Experimentally, YIn3 (Pm-3m) has a volume of 24.33 Å³/atom (diffraction). With DFT (PBEsol), we obtain for AuCu3-type YIn3 (Pm-3m) a volume of 23.6 Å³ per atom.
With PET-OMAD-S (machine-learned potential), we obtain for ordered Sn0.4Ge0.6Se0.4Te0.6 (Cm) a volume of 26.6 Å³ per atom.
Calculations on ordered YTa0.5Nb0.5O4 (C2) (-3% uniaxial strain along [010]) with MACE-MPA-0 (machine-learned potential) yield a volume of 12.5 Å³ per atom.
Calculations on ordered RbCl0.5Br0.5 (P4mm) with PET-MAD-S 1.6 (machine-learned potential) yield a volume of 32.9 Å³ per atom.
With EAM (force field), we obtain for NiCuAl3 (P3m1) (at 10 GPa) a volume of 14.3 Å³ per atom.
With DFT (PBEsol), we obtain for In3PAs2 (I-4m2) a volume of 27.3 Å³ per atom.
With DFT (r2SCAN), we obtain for NbWCN (Pmma) (-4.5% biaxial strain in the (001) plane) a volume of 9.9 Å³ per atom.
With PBE+D3(BJ), we obtain for ordered In0.25Ga0.75Te0.5Se0.5 (P3m1) a volume of 28.2 Å³ per atom.